Calculated properties

compound, symmetry, case, theory, cell volume per atom [Å3/atom], experiment
AlAu6La2, #164, +0.8% strain applied along the [0001] axis, DFT (PBEsol), 21.0, -
Al3Pt5, #65, -, HSE12s+SOC, 14.4, -
InSiO3, #162, -3% strain applied along the [1-100] axis, hybrid DFT (HSE06), 13.3, -
VAu3, Pm-3m, -, DFT-LDA, 16.4, -
CsVS2O8, C2/m, -, DFT (PBEsol), 15.4, -
titanium digermanide, #180, -, LAK, 16.2, TiGe2 (Fddd): volume 15.97 Å³/atom (diffraction)
Mg2SiTe4, #121, -, optPBE-vdW, 35.2, -
ordered Cd0.75Zn0.25S0.5Se0.5, #156, -, vdW-DF, 27.3, -
tin niobate, #15, -, DFT (r2SCAN), 13.0, volume 12.87 Å³/atom (diffraction)
Zr3S4SeTe, #156, -, r²SCAN+D3(BJ), 24.4, -
Nb3SrBa2O9, #65, -, SevenNet-l3i5 (machine-learned potential), 14.1, -
Ir3B2, #74, -1.5% strain applied along the [001] axis, MACE-MPA-0 (machine-learned potential), 11.8, -
Zn2BeSe2Te, #156, -, SCAN0, 22.4, -
Al2Mg6Sr, #123, (001) in-plane biaxial strain of -0.75%, DFT (r2SCAN), 24.1, -
ordered LaCuAs0.75P0.25, #44, at a pressure of 3 GPa, PET-OMat-S (machine-learned potential), 20.5, -
Mg3Lu4Al, P4/mmm, -, SevenNet-0 (machine-learned potential), 24.9, -
RuSi2, #123, -, DFT-LDA, 14.1, -
BiScBa2O6, #225, -, TPSS, 14.9, -
CuGeOS, P4/nmm, -, r²SCAN+rVV10, 17.7, -
ordered Cd0.5Hg0.5S, #160, (10-10) in-plane biaxial strain of -0.75%, Stillinger-Weber (force field), 24.8, -
ScTi2N, #166, -, r²SCAN+rVV10, 14.9, -
C10H8Br2Cl2N2Pt, #2, -, r²SCAN+D3(BJ), 12.8, "volume 13.07 Å³/atom (150 K, diffraction)"
AuLa3N3, #123, +1.5% strain applied along the [100] axis, hybrid DFT (HSE06), 18.4, -
PuRb2O2Cl4, #12, (001) in-plane biaxial strain of +2.4%, DFT (PBEsol), 27.0, "unstrained PuRb2O2Cl4 (C2/m): volume 26.12 Å³/atom (100 K, diffraction)"